Simulation summary

[PBE] BiIn2GaO6 (R3) (remark: without LO-TO splitting): highest-frequency Γ mode without LO–TO splitting = 575 cm-1
[r2SCAN+rVV10] CdH2O2 (P-3m1), +3% uniaxial strain along [11-20]: length of lattice vector a = 3.503 Å, c = 4.518 Å, ρ = 4.960 g/cm³, mean distance to the closest neighbouring atom = 1.235 Å, shortest center-to-vertex distance in the O coordination polyhedron = 0.969 Å, distance from oxygen to the furthest atom in its first coordination sphere = 0.969 Å; vs experiment: unstrained CdH2O2 (CdI2 type, P-3m1): a = 3.48, c = 4.67 Å; unstrained CdH2O2 (trigonal, P-3m1): density 4790 kg/m³ (288 K)
[r2SCAN] hexagonal-diamond Ge (P63/mmc), -0.75% biaxial strain in the (0001) plane (remark: without LO-TO splitting): highest-frequency Γ mode without LO–TO splitting = 304 cm-1; vs experiment: unstrained Ge (4-layer polytype, P63/mmc): highest zone-centre phonon 299 cm⁻¹ (powder, Raman)
[PBEsol] Ir2PtNiSi4 (Pm), biaxially strained by +1.2% in the (100) plane: distance from platinum to the furthest atom in its first coordination sphere = 3.012 Å, out-of-plane strain normal to (100) = -0.737 %
[PBEsol] GeSi2 (P3m1), +2% uniaxial strain along [0001]: calculated smallest direct gap = 1.225 eV
[MACE-MPA-0 (machine-learned potential)] ZrTi7Si8 (Pmmm), uniaxial [100] strain of -1%: volume = 14.9 Å³/atom
[r2SCAN] cubic tantalum carbide: DOS within ~0.2 eV of EF = 0.313 states/eV per atom, Fermi-surface average of vF = 9.571 10⁵ m/s
[MACE-MPA-0 (machine-learned potential)] InAl3O6 (R-3): volume = 9.8 Å³/atom